Calculated properties

Crystal, Space group, observed, Method, Theoretical least direct gap [eV], Theoretical band gap with spin-orbit coupling [eV]
yttrium(III) phosphate (YPO4), "P2_1/c, No. 14", "YPO4 (I41/amd): optical gap = 8.55 eV (powder, 7 K, exciton peak in VUV luminescence excitation spectrum)", HSE, 7.63, 7.62
CaNb2N4, "Pnma, No. 62", -, HSE, 2.21, 2.16